DFT results

Crystal; Space group; System; Method; Remark; Result; experimental value
Fe2CoGe; F-43m; +2% uniaxial strain along [001], other dimensions held; rMS-RPBEl; -; magnetic moment per atom 1.27 Bohr magnetons per atom; unstrained Fe2CoGe (F-43m): saturation moment per atom 1.25 μB (polycrystal, 5 K, SQUID magnetometry at 5 T)
FeSbO4; I41md; +1.2% biaxial strain in the (001) plane; r2SCAN; -; "E(ε) − E(0) 3.245 meV per atom; average of the two in-plane principal stresses (tension taken as positive) 3.847 GPa"; -
CdSiAs2; Amm2; -; SG4; doubtful: it includes the strain energy of another functional's geometry; formation enthalpy 0.08 eV/atom; CdSiAs2 (I-42d): formation enthalpy -74.5 kJ/mol
RbCd4Bi3 intermetallic; P4/mmm; -; HSE06; doubtful; DOS near EF (about ±0.2 eV) 0.095 states/eV per atom; -